Calculated properties

Bi2Se2Te, sheet, +2% biaxial strain in its plane by DFT (LDA) (remark: without LO-TO splitting) => ω$_{max}$(Γ) 167 cm⁻¹
NbW$_4$ (space group #12) by WC => density of electronic states g(E) within roughly 0.2 eV on either side of the Fermi level 0.403 states/eV per atom
NaLiB$_2$Cl$_8$ (space group #38) by DFT-PBE => electron effective mass 0.66 mₑ
cubic perovskite SrNbO3 (space group Pm-3m) by PET-MAD-S 1.6 (machine-learned potential) => K$_0$ 180 GPa
GaInAsSb (space group #25), +2% strain along the [010] axis, no transverse cell relaxation by PET-OMat-S (machine-learned potential) => total energy per atom referenced to zero strain 3.147 meV per atom, uniaxial stress (+ tensile, − compressive) 1.661 GPa
TaW (space group #65), +1% uniaxial deformation along [010] by DFT-PBE => lattice parameter a 3.231 Å, lattice constant b 4.668 Å, lattice constant c 4.536 Å, density ρ 17.71 g cm⁻³, mean nearest-neighbour (NN) spacing 2.784 Å, d$_{min}$(W–first shell) 2.784 Å
wurtzite CuCl, (0001)-plane biaxial strain: +0.5% by DFT-PBE => (0001) out-of-plane strain -0.506 %
AgSe$_3$ (space group #123) by DFT-PBEsol => computed VBM–CBM gap 0.00 eV
YTaO$_4$ (space group #65), using the ScTaO$_4$ cell parameters by r²SCAN0 => computed VBM–CBM gap 5.53 eV [expt.: YTaO4 (P2/c): optical gap = 5.1 eV (at an unstated temperature, from absorption and luminescence, on a powder)]
TaSnSe$_4$ (space group #164), (0001)-plane biaxial strain: -1.5% by DFT-PBEsol => density of electronic states g(E) within roughly 0.2 eV on either side of the Fermi level 0.320 states/eV per atom
NiIn4 (space group Ccce), -1% biaxial strain in the (001) plane by SevenNet-l3i5 (machine-learned potential) => mean atomic volume 22.8 Å³ per atom
In$_4$AlP$_5$ (space group #44), pressurized to 2 GPa by MACE-MPA-0 (machine-learned potential) => mean atomic volume 24.7 Å³ per atom
Co$_2$PAsSe$_6$ (space group #8) by rev-vdW-DF2 => computed VBM–CBM gap 0.00 eV
ZnIn (space group #221) by DFT-r2SCAN => density of electronic states g(E) within roughly 0.2 eV on either side of the Fermi level 0.385 states/eV per atom, Fermi-surface average of v$_F$ 16.53 10⁵ m/s, second-order elastic constant C$_{11}$ 44.69 GPa, second-order elastic constant C$_{12}$ 56.03 GPa, second-order elastic constant C$_{44}$ -1.36 GPa
willemite-II Si$_3$N$_4$, pressurized to 3 GPa by DFT-PBEsol => static dielectric constant κ 9.5 [expt.: Si3N4 (phase not stated) at ambient pressure: static permittivity = 7.5 (300 K)]
MgSeO4 (space group Cmcm), +3% biaxial strain in the (001) plane by HSE06@PBE => computed VBM–CBM gap 4.72 eV
SiC (space group #156), (10$\bar{1}$0)-plane biaxial strain: +3% by DFT-PBE => hole effective mass (harmonic mean over directions) 0.562 mₑ, total energy per atom referenced to zero strain 28.55 meV per atom, ⟨σ$_∥$⟩ (tension positive) 14.40 GPa [expt.: unstrained SiC (α, P63mc): hole mass = 1 m_e (weighted average)]
B6O (space group R-3m), -3% uniaxial strain along [0001] by DFT-PBEsol => total energy per atom referenced to zero strain 9.869 meV per atom, uniaxial stress (+ tensile, − compressive) -14.39 GPa
MgS (space group #186) by revTPSS => electron effective mass 0.26 mₑ
In$_2$AlGaO$_6$ (space group #8) by HSE06@PBE => computed VBM–CBM gap 3.32 eV
AgCu$_2$Al$_3$O$_6$ (space group #12) by DFT-PBE => hole effective mass (harmonic mean over directions) 1.432 mₑ
Sc$_3$InGa$_2$N$_6$ (space group #8), (001)-plane biaxial strain: -1.5% by DFT-PBEsol => mean atomic volume 10.6 Å³ per atom
alpha-Bi$_2$O$_3$, (010)-plane biaxial strain: -1.5% by DFT-r2SCAN => mean atomic volume 16.4 Å³ per atom [expt.: unstrained Bi2O3 (P21/c): volume = 16.47 Å³/atom (diffraction)]
Ti$_2$SiCN$_2$ (space group #156) by DFT-PBE => mean atomic volume 9.3 Å³ per atom